Simulation summary

According to r2SCAN+rVV10, Li2ZnCl4 in Pmn21 has a hydrostatic piezoelectric coefficient d$_{h}$ of 0.7 pC/N, a lowest principal piezoelectric d coefficient (E ∥ polar axis) of -11.8 pC/N, a max. piezoelectric shear coefficient d$_{shear}$ of 24.0 pC/N and a maximum thickness-shear electromechanical coupling coefficient k² of 10.7 %.

According to r2SCAN+rVV10, Li$_{2}$MgH$_{4}$ in Cmmm has a mass per unit volume of 1.00 g/cm3, an energy relative to competing phases of 41 meV per atom and a cohesive energy per atom of 2.41 eV per atom.

According to time-dependent LDA, Ru$_{3}$RhB$_{6}$ in P3m1 has a position of the main maximum of −Im(1/ε) in TD-DFT of 27.5 eV.

As measured, Li2O2 (P63/mmc) has a highest zone-centre phonon of 790 cm⁻¹ (powder, Raman). According to r²SCAN, Li$_{2}$O$_{2}$ in P$\bar{6}$2m (remark: without LO-TO splitting) has a top zone-centre optical mode of 895 cm⁻¹.

At the r2SCAN with independent particles and HSE06's gap level, α-Sb$_{2}$O$_{3}$ shows an electronic contribution to the relative permittivity at the independent-particle level of 4.24, an Abbe's number of 21.4, a polarization anisotropy of the absorption onset of 0.00 eV and an abs. coeff. (589 nm) of 0.00 per μm.

According to r²SCAN, HfCu2Si2 in I4/mmm has a mass per unit volume of 8.57 g/cm3, a cohesive energy per atom of 5.09 eV per atom and an electronic density of states at the Fermi level N(E$_{F}$) of 0.209 per eV per atom.

At the r²SCAN level, Zr$_{5}$ZnSn$_{3}$ in P6$_{3}$/mcm shows a mass per unit volume of 7.60 g/cm3, an energy relative to competing phases of -49 meV per atom, a cohesive energy per atom of 5.06 eV per atom and an electronic density of states at the Fermi level N(E$_{F}$) of 0.67 per eV per atom.

According to r2SCAN, of the electrons alone, at long wavelengths, sulvanite-type Cu$_{3}$NbSe$_{4}$ has a birefringence δ of 0.000 and a refractive index of 2.682.

At the r2SCAN+rVV10 level, Cs$_{4}$BaI$_{6}$ in P4/mmm shows a volume per atom of 46.5 Å³/atom.

According to r2SCAN+rVV10, ordered Hg$_{0.5}$Cd$_{0.5}$S in Pmn2$_{1}$ has a formation energy from the elements of -0.46 eV per atom.

According to r2SCAN+D4, Hg$_{2}$SCN in C2/m (remark: without LO-TO splitting) has a top zone-centre optical mode of 2119 cm⁻¹.

According to PBEsol, Pd$_{2}$HgTl in Fm$\bar{3}$m has a computed band gap E$_{g}$ of 0.00 eV.

At the r²SCAN level, RbTaO$_{3}$ in R3m shows a magnetic moment per atom of 0.00 μ_B/atom.

Experimentally, BiOF (P4/nmm) has a refractive index of 2.213 (zavaritskite, at 589 nm). According to HSE06, of the electrons alone, at long wavelengths, zavaritskite (BiOF) has a birefringence δ of 0.206 and a refractive index of 2.076.

At the r2SCAN+rVV10, averaged at 300 K level, KTlBi2S4 in P2/m shows a mean hole effective mass m$_{h}$* of 0.25 mₑ.

According to r2SCAN+rVV10, AlVO$_{4}$ in Cmcm has a volume per atom of 10.6 Å³/atom.

At the HSE06 level, NaCo(CO3)2 in R-3 shows a computed band gap E$_{g}$ of 4.23 eV.

According to HSE06, Ca$_{3}$SnO in R$\bar{3}$m has a computed band gap E$_{g}$ of 1.02 eV.

In experiments on ThSiS (tetragonal, P4/nmm), the density is 7.42 g/cm³ (powder, calculated from X-ray cell). At the r²SCAN level, ThSiS in I4/mmm shows a mass per unit volume of 7.37 g/cm3, an energy relative to competing phases of -32 meV per atom, a cohesive energy per atom of 6.02 eV per atom and an electronic density of states at the Fermi level N(E$_{F}$) of 0.16 per eV per atom.

According to r2SCAN+rVV10, Ba9Ca3La4Sb12 in R3 has a volume per atom of 36.9 Å³/atom.

According to r2SCAN+D4 with independent particles and HSE06's gap, at long wavelengths, NbOBr$_{2}$ in P$\bar{1}$ (gap: HSE06, wavelength: 473, thickness: 500) has a long-wavelength refractive index (IPA) of 2.35 and a long-wavelength birefringence in the independent-particle approximation of 0.412.

Experiment gives CaSnN2 (R-3m) a band gap of 2.3 eV (UV-vis diffuse reflectance). According to HSE06, calcium tin nitride (CaSnN2) in P63/mmc has a computed minimum direct band gap of 2.74 eV.

According to HSE06, Sb2O2(SO4) in P21212 has a computed minimum direct band gap of 5.37 eV.

Experimentally, KCu3Te2 (C2/m) has a volume of 23.66 Å³/atom (diffraction). According to r²SCAN, KCu$_{3}$Te$_{2}$ in P$\bar{1}$ has a volume per atom of 23.4 Å³/atom.

As measured, HfSiO4 (I41/amd) has a static permittivity of 9.71 (powder, LCR meter at 1 MHz). At the r²SCAN level, HfSiO$_{4}$ in I4$_{1}$/amd shows a static relative permittivity of 11.6.

According to r2SCAN+rVV10, Li$_{3}$Pt$_{2}$Bi$_{2}$ in Pmn2$_{1}$ has a formation energy from the elements of -0.52 eV per atom.

According to r2SCAN+rVV10, Tl3AsSe3 in R3m has a magnetic moment per atom of 0.00 μ_B/atom.

According to r²SCAN, Y7Pt3 in P63mc has a mass per unit volume of 7.44 g/cm3, an energy relative to competing phases of 15 meV per atom, a cohesive energy per atom of 5.47 eV per atom and an electronic density of states at the Fermi level N(E$_{F}$) of 1.13 per eV per atom.

At the r2SCAN, for the best-conducting or the mean polarisation level, TlPm$_{2}$I$_{2}$ in R$\bar{3}$m (wavelength: 530, thickness: 10) (remark: above a zero of ε1 at 0.49 eV that is too damped to count) shows a lowest plasmon energy (best-conducting or mean polarization) of 14.99 eV.

At the a symmetry test for piezoelectricity level, NaLi3I4 in R-3m shows a magnitude of the longitudinal piezoelectric coefficient d$_{33}$ along c of 0.0 pC/N, a maximum thickness-extensional electromechanical coupling k_t² of 0.0 %, a piezoelectric charge coefficient d$_{33}$ along the direction of its maximum of 0.0 pC/N, a maximum longitudinal piezoelectric stress coefficient of 0.00 C/m², a maximum e$_{31}$,f of 0.00 C/m² and a maximum longitudinal piezoelectric voltage coefficient of 0 mV m/N.

At the r²SCAN level, BiSbO$_{4}$ in P2/c shows a formation energy from the elements of -1.45 eV per atom.

At the PBEsol level, Sr2As in I4/mmm shows a mass per unit volume of 4.39 g/cm3 and an electronic density of states at the Fermi level N(E$_{F}$) of 0.32 per eV per atom.